Simulation summary

SrMg6Si2 in P4/mmm was studied in DFT (r2SCAN), where its volume per atom equals 22.6 Å³ per atom.
Au3Cs6H2Br in C2/m, monoclinic was studied in r2SCAN+rVV10, where its volume per atom equals 41.2 Å³ per atom.
WZnBaF7 in P2_1/c, monoclinic was studied in r2SCAN+U, where its volume per atom equals 14.0 Å³ per atom.
Al3Ag5La2 in P-4m2, tetragonal was studied in DFT (r2SCAN), where its volume per atom equals 21.8 Å³ per atom.
Within r2SCAN+U, AmCrSrO4 in I4mm, tetragonal is found to have a volume per atom of 12.9 Å³ per atom.
Within DFT (r2SCAN), WLa2O6 in P2_1/c, monoclinic is found to have a volume per atom of 15.3 Å³ per atom. Experiment gives WLa2O6 (Pmn21) a volume of 15.04 Å³/atom (298 K, diffraction).
Within DFT (r2SCAN), Ag2CuSr2 in C2/m, monoclinic is found to have a volume per atom of 27.3 Å³ per atom.
AuMn4Zr5 in P4/mmm, tetragonal was studied in DFT (r2SCAN), where its volume per atom equals 19.1 Å³ per atom.
Within DFT (r2SCAN), Al8Rh2Co in Immm, orthorhombic is found to have a volume per atom of 14.4 Å³ per atom.
PdSbS in Pca2_1, orthorhombic was studied in DFT (r2SCAN), where its volume per atom equals 20.3 Å³ per atom.
Within r2SCAN+rVV10, Co2MnSe6 in C2/m is found to have a volume per atom of 19.4 Å³ per atom.
Nb10Ba9O30 in P-1, triclinic was studied in DFT (r2SCAN), where its volume per atom equals 13.9 Å³ per atom.
AuAsSe4 in P-1 was studied in r2SCAN+rVV10, where its volume per atom equals 29.1 Å³ per atom.
Within DFT (r2SCAN), Al6Au3Y2 in P-62m, hexagonal is found to have a volume per atom of 19.7 Å³ per atom.
Within DFT (r2SCAN), MgZr2F10 in C2/c is found to have a volume per atom of 13.2 Å³ per atom.
Na6HF5 in C2/m, monoclinic was studied in DFT (r2SCAN), where its volume per atom equals 12.3 Å³ per atom.